Within PET-OMAD-S (machine-learned potential), HfW2TiO8 (Cmmm) is found to have a volume of 11 Å³ per atom.
Within MS-PBEl, γ′-Co3Ti (remark: doubtful) is found to have a density of states within about 0.2 eV of the Fermi level of 0.573 states/eV per atom, a mean Fermi velocity of 3.058 10⁵ m/s, a spin polarisation near the Fermi level of -90.96 % and a largest spin moment on one atom of 1.237 μB.
Within DFT (r2SCAN), tungsten carbide (Cmcm, orthorhombic) (lattice fixed to that of WB) is found to have a calculated band gap of 0.0 eV. Experiment gives unstrained WC (P-6m2) a band gap of 0 eV (a metal, no gap).
Within DFT (r2SCAN), ZrAgNi4 (F-43m) is found to have a density of 9.256 g/cm³, a mean distance to the nearest neighbour of 2.526 Å, a lattice constant a of 6.778 Å and a mean distance from the Ni site to its 6 nearest neighbours of 2.396 Å.
Within DFT (r2SCAN), the tantalum niobium carbide Ta4Nb2C3 (P31m, trigonal) is found to have a formation energy of -0.7 eV per atom.
Within hybrid DFT (HSE06), the calcium indium copper phosphide Ca2InCuP2 (P-6m2, hexagonal) (lattice fixed to that of Ca2AuCuP2) is found to have a density of states within about 0.2 eV of the Fermi level of 0.361 states/eV per atom.
the strontium copper ruthenium germanide SrCuRuGe2 (I-4m2, tetragonal) was studied in hybrid DFT (HSE06), where its calculated band gap equals 0.0 eV.
ordered Sb2Se2Te0.5S0.5 (P2/m, monoclinic) was studied in r2SCAN+D3(BJ), where its volume equals 28 Å³ per atom.
the vanadium niobium tungsten carbide VNbWC3 (I4mm, tetragonal) (uniaxial strain ε = +0.5% along [100]) was studied in vdW-DF-C09, where its calculated band gap equals 0.0 eV.
Within DFT (r2SCAN), NbTaAu5AgS8 (P-4m2, tetragonal) is found to have a volume of 26 Å³ per atom.
Within DFT (r2SCAN), Mg2CdTe3 (Cmc21) (remark: without LO-TO splitting) is found to have a highest zone-center phonon frequency of 257 cm⁻¹.
Within BEEF-vdW, Ti3Zn (I4/mmm) is found to have a volume of 16 Å³ per atom.
Within SevenNet-0 (machine-learned potential), the barium scandium oxide Ba2ScO4 (I4/mmm, tetragonal) is found to have a bulk modulus of 86 GPa.
intermetallic TaV5 (Cmmm, orthorhombic) (lattice fixed to that of TaW5) was studied in MS1, where its density of states within about 0.2 eV of the Fermi level equals 2.008 states/eV per atom.
Within DFT (PBEsol), the rubidium magnesium silver telluride RbMgAgTe2 (I-4m2, tetragonal) (uniaxial strain ε = +0.5% along [001]) is found to have a lowest optical phonon at the zone centre (negative if imaginary) of 47.23 cm⁻¹, a mean electronic relative permittivity of 6.334 and a long-wavelength refractive index (mean over directions) of 2.517.
Within hybrid DFT (HSE06), ordered CuBTe1.5S0.5 (C2, monoclinic) is found to have a calculated band gap of 1.6 eV.
intermetallic Mo2Co3Ni (P-6m2, hexagonal) was studied in hybrid DFT (HSE06), where its net magnetic moment equals 1.1 μB per atom.
HfZrGeN (P-6m2) was studied in LDA+SOC, where its density of states within about 0.2 eV of the Fermi level equals 0.393 states/eV per atom.
Within DFT (PBEsol), ordered Cs1.5K0.5AuP (Pm, monoclinic) is found to have a formation energy of -0.5 eV per atom.
Within DFT (r2SCAN), the lutetium platinum oxide Lu2PtO2 (I4/mmm, tetragonal) is found to have a formation energy of -2.8 eV per atom.
intermetallic Y2Ir3Ga (R-3m, rhombohedral) was studied in PET-OMat-S (machine-learned potential), where its elastic constant C44 equals 42.01 GPa, its Poisson's ratio (Hill average) equals 0.324, its longitudinal speed of sound in a polycrystal equals 4.432 km/s, its transverse speed of sound in a polycrystal equals 2.263 km/s and its elastic Debye temperature equals 287.3 K.
intermetallic FeIr4 (I4/m, tetragonal) was studied in DFT (PBEsol) (remark: not the ground state), where its bulk modulus equals 321 GPa.
intermetallic W2RuCu (Cmmm, orthorhombic) (lattice fixed to that of W2RuPt) was studied in DFT (r2SCAN), where its density of states within about 0.2 eV of the Fermi level equals 0.586 states/eV per atom, its Drude plasma energy (mean over directions) equals 5.625 eV and its resistivity times mean free path, ρλ (mean over directions) equals 9.671 10⁻¹⁶ Ω m².
BaZn2P2 (P-3m1) (on the lattice of SrZn2P2) was studied in PBEsol+SOC (remark: doubtful), where its mean electron effective mass equals 0.32 electron masses.
La4Se3O4 (Amm2, orthorhombic) (-2.4% (010) biaxial strain, out-of-plane dimension fixed) was studied in DFT (r2SCAN) (remark: doubtful: the k-mesh, or the interpolation on it, may be too coarse), where its mean electronic relative permittivity equals 8.594.
Within DFT (LDA), Na2HOCl (P21/m, monoclinic) is found to have a mean electron effective mass of 0.39 electron masses.
Within DFT (LDA), MgZn3S4 (P-43m) (remark: doubtful: it includes the strain energy of another functional's geometry) is found to have a formation energy of -1.0 eV per atom.
Within MACE-MPA-0 (machine-learned potential), Pt5SiP (P4/mmm, tetragonal) is found to have a formation energy of -0.4 eV per atom.
intermetallic HfZnBi (I4/mmm, tetragonal) (lattice fixed to that of TiZnBi) was studied in DFT (PBEsol), where its density of states within about 0.2 eV of the Fermi level equals 0.412 states/eV per atom.
Within DFT (r2SCAN), rhombohedral LaGaO3 (R-3c) (+3.6% uniaxial strain along [1-100]) is found to have a volume of 12 Å³ per atom. Measurements on unstrained LaGaO3 (R-3c) find a volume of 11.91 Å³/atom (diffraction).
intermetallic TaNbIn (I4mm, tetragonal) was studied in rVV10, where its calculated band gap equals 0.0 eV.
Within DFT (PBEsol), Zr4GaSnC2 (P-6m2) is found to have a lowest optical phonon at the zone centre (negative if imaginary) of 69.67 cm⁻¹, a resistivity from phonons at 300 K (in the basal plane) of 15.60 μΩ cm, a resistivity from phonons at 300 K (along c) of 36.84 μΩ cm, an electron-phonon coupling constant λ of 0.256 and an electrons' mean free path at 300 K of 11.82 nm.